[HISS] VAlO3 (P21/m), (100) surface, 9.8 Å film (remark: not the ground state; doubtful: it includes the strain energy of another functional's geometry): surface energy γ = 1.70 J/m²
[DFT-PBEsol] Mn4Al3Zn (I4/mmm): average volume per atom = 12.7 Å^3/atom
[HLE16] ordered Al₀.₅Ga₃.₅C₃ (Pm, No. 6): directional harmonic mean hole mass ⟨1/m_h*⟩⁻¹ = 0.462 m₀, median energy of optical transitions = 5.025 eV
[DFT-HSE06] K₂AuP (Cmcm, No. 63), Se substituting for P, 1/8 substitution: theoretical largest eigenvalue gap in the neighborhood of the Fermi level = 1.254 eV, theoretical occupied-unoccupied gap = 0.000 eV
[r2SCAN+D3(BJ)] Pt₅S₃Se₆Te (P3m1, No. 156), neutral Se-site vacancy (site 5 of 6), 45-atom host supercell: density of states within about 0.4 eV of the Fermi energy = 0.277 states/eV per atom
[TASK] FeGa₄Al (I4/mcm, No. 140), Ge substituting for Al, 1/4 substitution: density of states within about 0.4 eV of the Fermi energy = 0.368 states/eV per atom, spin polarisation of the electronic states near the Fermi level = -46.15 %, total spin moment per cell = 5.769 Bohr magnetons, max. atomic spin moment m_s = 1.892 Bohr magnetons
[optB86b-vdW] InTe (R3̄m, No. 166), atomically thin sheet, 3 monolayers: conduction band minimum below the vacuum level = 4.43 eV
[DFT-r2SCAN] Ba₂AuO₂I (R3̄m, No. 166), neutral I on the Au site, 24-atom host supercell: mean radial displacement of the defect's first coordination shell (positive outward) = 0.166 Å, maximum displacement of a host atom from its unrelaxed position = 0.166 Å
[rMS-RPBEl] Sr₃Ga₃Al₂ (P2₁/m, No. 11), neutral Sr self-interstitial, 32-atom host supercell: density of states within about 0.4 eV of the Fermi energy = 0.348 states/eV per atom
[DFT-PBEsol] VNi5 (Cmmm), (100) surface, 7.0 Å film: workfunction = 4.89 eV
[DFT (LDA)] Ni (Fm-3m): density of states within about 0.4 eV of the Fermi energy = 1.600 states/eV per atom, spin polarisation of the electronic states near the Fermi level = -59.12 %, max. atomic spin moment m_s = 0.605 Bohr magnetons; vs measured: ordered moment 0.6 μB (for Ni, reduced to saturation at 0 K)
[DFT-r2SCAN] SrTaNO₂ (I4cm, No. 108), C substituting for N, 1/8 substitution: substitution energy E_sub = 4.32 eV
[r2SCAN+D3(BJ)] TaNbMo₂S₇Se (Cm, No. 8): ΔE_f = -1.11 eV per atom
[DFT-r2SCAN] Ta4Nb (I4/m), neutral Nb vacancy, 25-atom cell: density of states within about 0.4 eV of the Fermi energy = 1.214 states/eV per atom
[HSEsol] GaAl₄AsSb₄(100) (Imm2, No. 44), 6.4-Å-thick slab: theoretical band gap = 0.60 eV
[r2SCAN+D3(BJ)] Zr2I2BrCl (P1): compression modulus = 25 GPa
[WC] Ba₂SrV₂O₈ (R3̄m, No. 166): electron effective mass m* = 1.68 m₀
[DFT-r2SCAN] BaHOI (Pnma, No. 62), Rb substituting for Ba, 1/8 substitution: a = 7.905 Å, b lattice parameter = 4.562 Å, unit-cell parameter c = 11.41 Å, average nearest-neighbor distance at the 3-coordinate dopant site = 2.868 Å, change in cell volume per atom = 1.061 %
[DFT-r2SCAN] La5Ag4Sn (P4/mmm), (101) surface, 14.6 Å film: mean nearest-neighbour distance = 3.156 Å, film thickness t from the outermost nuclear positions = 13.90 Å, minimum interatomic distance = 2.848 Å
[DFT-r2SCAN] BiNbO₄ (I4₁/a, No. 88), neutral O-site vacancy, supercell size: 24 atoms, reference: pure elements: defect formation enthalpy ΔH_f = 5.08 eV
[DFT-PBEsol] Fe₅Pt₄Ni(110) (Pmmm, No. 47), 4.3-Å-thick slab: surface energy γ = 2.12 J/m²
[DFT-HSE06] AuAg₄(101̄1) (R3̄m, No. 166), 7.4-Å-thick slab: workfunction = 4.24 eV
[DFT-HSE06] Fe₃Pt₄Ni₂(001) (C2/m, No. 12), 7.6-Å-thick slab: workfunction = 4.08 eV
[TM] Mn5Ge3 (Im-3m) (remark: doubtful: it includes the strain energy of another functional's geometry): ΔE_f = -0.16 eV per atom